Computed values

Crystal & Space group & System & experiment & Theory & Remark & Result \\
\hline
GaAl$_2$N$_3$ (gallium aluminum nitride) & P3m1, #156 & -3% uniaxial strain along [0001] & - & MACE-MPA-0 (machine-learned potential) & - & cell volume per atom 10.8 Å^3/atom \\
CaAgF$_4$ (calcium silver fluoride) & I4/mcm, #140 & - & - & r2SCAN+SOC & - & density of electronic states g(E) within roughly 0.4 eV on either side of the Fermi level 0.443 states/eV per atom \\
intermetallic LaAu$_2$Cd$_2$ & I4/mmm, #139 & - & - & SOGGA & - & cell volume per atom 22.5 Å^3/atom \\
YPt$_3$P (yttrium platinum phosphide) & P4mm, #99 & -1% biaxial strain in the (001) plane & - & HSE06 & - & density of electronic states g(E) within roughly 0.2 eV on either side of the Fermi level 0.308 states/eV per atom; strain energy E$_s$ 3.600 meV per atom; mean biaxial stress (tension positive) -3.260 GPa \\
GaAl$_4$N$_2$As$_3$ & R3m, #160 & - & - & r2SCAN & - & formation energy -0.50 eV/atom \\
Sc$_3$Te$_2$Se & P-3m1, #164 & -4.5% uniaxial strain along [0001] & - & SCAN & - & density of electronic states g(E) within roughly 0.2 eV on either side of the Fermi level 0.684 states/eV per atom \\
Al$_3$P$_2$As & I-4m2, #119 & at 1 GPa & - & r2SCAN & - & unit-cell edge length a 3.903 Å; c-axis lattice parameter 16.55 Å; density ρ 2.870 g/cm^3; mean distance to the closest neighbouring atom 2.380 Å; shortest Al–neighbor distance in the first coordination shell 2.371 Å; distance from aluminum to the furthest atom in its first coordination sphere 2.427 Å \\
MgHgZnTe$_3$ (magnesium mercury zinc telluride) & P2, #3 & - & - & r2SCAN & - & highest phonon frequency at q = 0 for the cell used in the calculation 261.2 1/cm \\
AgRb$_2$VO$_4$ (silver rubidium vanadium oxide) & I-42m, #121 & at 2.5 GPa & - & r2SCAN & - & cell volume per atom 18.0 Å^3/atom \\
B$_5$Bi$_2$As$_2$Sb & R3m, #160 & - & - & PBEsol & - & cell volume per atom 17.0 Å^3/atom \\
CaCd$_2$Ga$_2$N$_4$ (calcium cadmium gallium nitride) & Cm, #8 & - & - & r2SCAN & - & average nearest-neighbor distance at the 4-coordinate Cd site 2.333 Å \\
palmierite-type strontium orthovanadate & - & -1.5% biaxial strain in the (10-10) plane & unstrained Sr3V2O8 (R-3m): band gap 3.75 eV (powder, UV-vis diffuse reflectance) & HSE06 & - & theoretical E$_{gap}$ 5.28 eV \\
MgIn$_2$HfO$_6$ (magnesium indium hafnium oxide) & R3, #146 & -4.5% uniaxial strain along [11-20], other dimensions held & - & r2SCAN & - & strain energy E$_s$ 23.51 meV per atom; σ (uniaxial, tension positive) -14.15 GPa \\
AgGa2AsSe2 & I-4m2 & - & - & HSE06 & - & theoretical direct band gap 0.911 eV \\
CaBiS2Cl & C2/m & - & - & SevenNet-l3i5 (machine-learned potential) & - & cell volume per atom 27.4 Å^3/atom \\
Y$_2$Sc$_2$Si$_2$N & I4/mmm, #139 & - & - & PBEsol & - & formation energy -1.19 eV/atom \\
Al$_2$SiTe & I-42d, #122 & - & - & PBEsol+D3(BJ) & - & theoretical E$_{gap}$ 0.98 eV \\
SrRhGe3 & I4mm & at 5 GPa & - & SevenNet-0 (machine-learned potential) & - & cell volume per atom 19.6 Å^3/atom \\
intermetallic WRuCoPt & Pmmm, #47 & - & - & MS-B86bl & - & magnetization M 0.27 μB per atom \\
ordered ZrTiSi$_{0.75}$Ge$_{0.25}$ & I4mm, #107 & - & - & vdW-DF-cx & doubtful: it includes the strain energy of another functional's geometry & enthalpy of mixing ΔH$_{mix}$ from the P4/nmm end members ZrTiSi and ZrTiGe 0.026 meV per atom \\
MoSi (molybdenum silicide) & P2$_1$3, #198 & - & - & PBEsol & without LO-TO splitting & top zone-centre optical mode 441 1/cm \\
intermetallic Nb$_4$Mo$_3$Pt & Pmmm, #47 & - & - & LDA & - & density of electronic states g(E) within roughly 0.2 eV on either side of the Fermi level 0.709 states/eV per atom \\
LaZrTaO$_6$ (lanthanum zirconium tantalum oxide) & P-31c, #163 & - & - & MACE-MPA-0 (machine-learned potential) & without LO-TO splitting & top zone-centre optical mode 712 1/cm \\
intermetallic V$_5$Pt & Cmmm, #65 & - & - & PBEsol & - & density of electronic states g(E) within roughly 0.2 eV on either side of the Fermi level 0.850 states/eV per atom; shear modulus (VRH average) 81.64 GPa; Hill Young's modulus E$_H$ 218.4 GPa; Drude ħω_p (rms average over x, y and z) 4.681 eV; direction-averaged resistivity scaling figure of merit (ρ$_{0λ}$) 8.571 10⁻¹⁶ Ω m²; polycrystalline Poisson's ratio ν (Hill average) 0.338 \\